Computed values

crystal	space group	system	observed	functional	result
CaIr2In2	I4/mmm	+3% uniaxial strain along [001]	-	vdW-DF-C09	density of states within about 0.2 eV of the Fermi level 0.482 states/eV per atom; energy relative to the unstrained cell 5.002 meV/atom; uniaxial stress, positive in tension 2.806 GPa
D019 WCo3	P63/mmc	-	-	DFT (r2SCAN)	density of states within about 0.2 eV of the Fermi level 0.587 states/eV per atom; spin polarisation near the Fermi level 19.03 %; largest spin moment on one atom 0.744 μB
CoPt7	I4/mmm	-0.8% biaxial strain in the (001) plane	-	SOGGA	density of states within about 0.2 eV of the Fermi level 1.350 states/eV per atom; spin polarisation near the Fermi level -21.03 %; largest spin moment on one atom 2.012 μB; energy relative to the unstrained cell 2.228 meV/atom; mean in-plane stress, positive in tension -3.015 GPa
Fe3Co2	P-3m1	-	-	DFT (r2SCAN)	density of states within about 0.2 eV of the Fermi level 0.296 states/eV per atom; spin polarisation near the Fermi level -34.09 %; largest spin moment on one atom 2.997 μB
D019 Fe3Ga	P63/mmc	spins parallel	Fe3Ga (Fm-3m): ordered moment = 1.7 μB (for Fe)	DFT (r2SCAN)	density of states within about 0.2 eV of the Fermi level 0.510 states/eV per atom; spin polarisation near the Fermi level -33.16 %; largest spin moment on one atom 2.496 μB
tetragonal Co2Pd5Cu	I4/mmm	-	-	DFT (PBEsol)	density of states within about 0.2 eV of the Fermi level 1.478 states/eV per atom; spin polarisation near the Fermi level -72.29 %; largest spin moment on one atom 1.962 μB
orthorhombic MoRh2Co	Cmcm	-	-	AM05	density of states within about 0.2 eV of the Fermi level 0.938 states/eV per atom; largest spin moment on one atom 0.000 μB
orthorhombic Cu5Fe	Cmmm	-	-	r²SCAN+rVV10	density of states within about 0.2 eV of the Fermi level 0.469 states/eV per atom; spin polarisation near the Fermi level -42.24 %; largest spin moment on one atom 3.101 μB